Calculated properties

Crystal; Symmetry; Case; observed; Theory; Result
Au5InF8; C2/m; -; -; DFT (LDA); calculated minimum direct energy gap 0.777 eV
TlPbI3; Cmcm; +2.4% biaxial strain in the (001) plane; unstrained TlPbI3 (Cmcm): band gap 2.3 eV; HSE06@PBE; calculated minimum direct energy gap 2.730 eV
monoclinic Al7 As6 Ga1 P2; Pm; -; -; GLLB-SC; calculated minimum direct energy gap 2.475 eV
rhombohedral C2 In1 K1 O6; R-3; -; -; hybrid DFT (HSE06); "calculated minimum direct energy gap 6.043 eV; median optical excitation energy 13.59 eV"
rhombohedral Ag3 N1 O3 Se1; R3c; +1.5% uniaxial deformation along [1-100], cell otherwise fixed; -; M06-SX; calculated minimum direct energy gap 2.370 eV
Ga5AlP3As3; P3m1; -; -; DFT (r2SCAN); calculated minimum direct energy gap 1.346 eV
orthorhombic ordered PbSe0.5Te0.5; Pmn2_1; -; PbSe0.5Te0.5 (alloy, Fm-3m): band gap 0.3 eV (300 K, optical gap); evGW0@PBEsol; calculated minimum direct energy gap 0.854 eV
2H-YCuO2; P6_3/mmc; -3% isotropic strain within the (0001) plane; -; r2SCANh; "calculated minimum direct energy gap 3.852 eV; median optical excitation energy 8.185 eV"
rhombohedral As4 S1 Sc4 Zn1; R3m; -1% strain applied along the [11-20] axis; -; DFT-PBEsol; calculated minimum direct energy gap 1.015 eV
2H-tungsten(IV) sulfide; P6_3/mmc; -; smallest direct gap 2.0 eV (300 K, A exciton transition energy, exciton binding not added); HSE06+D3; calculated minimum direct energy gap 2.358 eV
tetragonal Ba2 Se2 Te1; I4/mmm; -; -; PBE0; "calculated minimum direct energy gap 3.099 eV; median optical excitation energy 5.712 eV"
triclinic C10H7N3; P-1; +2.4% biaxial strain in (010), no Poisson relaxation; -; r2SCAN+D3(BJ); calculated minimum direct energy gap 2.469 eV
orthorhombic Ca2 Ge1 Si1 Sr2; Imma; +3% isotropic strain within the (001) plane; -; PBE0; calculated minimum direct energy gap 1.843 eV
rhombohedral Ag1 Au3 In4 O8; R-3m; -; -; GW (G0W0 from r2SCAN); calculated minimum direct energy gap 1.437 eV
orthorhombic In1 La1 Te3 Zn1; Cmcm; -; -; hybrid DFT (HSE06); calculated minimum direct energy gap 1.728 eV
orthorhombic ordered In0.875Al0.125Sb; Amm2; -2% strain applied along the [010] axis; -; hybrid DFT (HSE06); "calculated minimum direct energy gap 0.472 eV; elastic strain energy 2.935 meV per atom; stress along the uniaxial loading direction (positive for tension) -1.380 GPa"